DFT results

KAuC2 (P4_2/mmc), (001) in-plane biaxial strain of +2.4%; EV93; mean clamped-ion dielectric constant 3.663; directionally averaged long-wavelength refractive index 1.914; Δn (n_e − n_o) -0.301
KP3 (I4/mcm); r2SCAN meta-GGA; frequency of the lowest Γ-point optical mode (negative values denote imaginary frequencies) 26.46 1/cm; mean clamped-ion dielectric constant 5.134; directionally averaged long-wavelength refractive index 2.266
Al5P2AsN2 (I-4m2), at 3 GPa; DFT (PBEsol); atomic volume 15.6 Å³ per atom
In2Al2As3Sb (R3m); r2SCAN meta-GGA; frequency of the lowest Γ-point optical mode (negative values denote imaginary frequencies) 32.00 1/cm
CdZn2S2Se (Cmc2_1); DFT (PBEsol); atomic volume 21.9 Å³ per atom
Pt3Pd2Cu (P-3m1); r2SCAN+SOC; formation enthalpy -0.08 eV per atom
AlN (aluminum nitride) (P4_2/mnm); DFT (PBEsol) (remark: without LO-TO splitting); top zone-centre optical mode 806 1/cm; vs experimental value: AlN (F-43m): highest zone-centre phonon 646 cm⁻¹ (film, infrared spectroscopic ellipsometry)
Ga5Al2SbAs6 (R3m), +3% uniaxial strain along [11-20], other dimensions held; DFT (PBEsol); elastic strain energy 7.617 meV/atom; uniaxial tensile stress (negative in compression) 3.411 GPa
BaAl2Si2O8 (barium aluminosilicate) (P-3); r2SCAN+rVV10; atomic volume 14.5 Å³ per atom; vs experimental value: BaAl2Si2O8 (P21/c): volume 14.35 Å³/atom (diffraction)
ordered Rb1.5K0.5S (P-4m2); r2SCAN meta-GGA; atomic volume 37.9 Å³ per atom
In2AlP2As (P3m1); HSE06 hybrid DFT; theoretical lowest direct bandgap 1.818 eV
Lu2CCl2 (R-3m), at 4.5 GPa; rVV10; atomic volume 19.0 Å³ per atom
Sr2MnO3 (Immm), -0.5% uniaxial strain parallel to [010]; HSE06 hybrid DFT (remark: doubtful: the k-mesh, or the interpolation on it, may be too coarse); maximum site-projected spin moment 3.457 μ_B
HgAs2 (Pna21); PET-OMat-S (machine-learned potential); Debye temperature Θ_D from the average sound velocity 170.0 K
InGa2AlP2N2 (Pmm2); DFT-LDA; theoretical energy gap 0.00 eV
Al4As3Sb (P3m1); PET-OMat-S (machine-learned potential); atomic volume 25.1 Å³ per atom
V4ZnC2Sb (P-6m2); DFT-LDA; formation enthalpy -0.35 eV per atom
Ba2Mg2P2O (P63/mmc); TASK; m_e* 0.39 m_e
ScTaTi2P2 (I4mm); r2SCAN meta-GGA; mass per unit volume 6.836 g/cm³; mean NN distance 2.605 Å; unit-cell parameter a 3.639 Å; c 14.07 Å; mean distance d_avg of the 5 nearest atoms from the Ta site 2.657 Å
SnSi3 (Cmcm), -1% biaxial strain in the (001) plane; HSE06 hybrid DFT; theoretical energy gap 0.00 eV
MgHgSn2As3P (P1), (001) in-plane biaxial strain of +0.75%; PBEsol0+SOC; theoretical energy gap 1.23 eV
ZnHgSe2 (Cm); SOGGA11 (remark: without LO-TO splitting); top zone-centre optical mode 192 1/cm
WSe3 (tungsten triselenide) (Pm-3m), (001) in-plane biaxial strain of +1.6%; r2SCAN meta-GGA (remark: doubtful: the k-mesh, or the interpolation on it, may be too coarse; without LO-TO splitting); top zone-centre optical mode 231 1/cm
K3RbBeP2 (R3m); SevenNet-l3i5+D3(BJ) (machine-learned potential); atomic volume 31.3 Å³ per atom
CaZn2P2 (P-3m1), +4.5% uniaxial strain parallel to [11-20]; PET-MAD-S 1.6 (machine-learned potential); atomic volume 19.5 Å³ per atom; vs experimental value: unstrained CaZn2P2 (P-3m1): volume 19.31 Å³/atom (diffraction)
Zr2CoSi2 (C2/m), uniaxial strain ∥ [100]: -3%, transverse dimensions constant; r2SCAN meta-GGA; theoretical energy gap 0.00 eV
In3GaSe2S2 (R3m), (0001) in-plane biaxial strain of +2%; PBEsol+D3; elastic strain energy 5.693 meV/atom; mean in-plane normal stress in the tension-positive convention 1.675 GPa
Cu2NiCo (P4/mmm); DFT (PBEsol) (remark: without LO-TO splitting); top zone-centre optical mode 285 1/cm
ordered In0.75Ga0.25As (P-4m2), (110) in-plane biaxial strain of +0.75%; r2SCAN meta-GGA; unit-cell parameter a 4.237 Å; c 12.12 Å; mass per unit volume 5.451 g/cm³; mean NN distance 2.588 Å; shortest As–X distance (X in the first shell) 2.510 Å; longest As–X distance (X = first-shell neighbor) 2.641 Å
CsPb2F5 (I4/mmm); optB86b-vdW; m_e* 0.43 m_e
Mg2Pd3Sn2 (R3m); PET-OMAD-S (machine-learned potential); Hill-averaged shear modulus G_H 41.09 GPa; E_Hill 108.0 GPa; elastic stiffness coefficient c11 159.2 GPa; elastic stiffness coefficient c12 79.11 GPa; elastic stiffness coefficient c13 57.98 GPa; elastic stiffness coefficient c33 163.7 GPa
Pt2SiGe2 (Cm); HSE06 hybrid DFT; atomic volume 18.3 Å³ per atom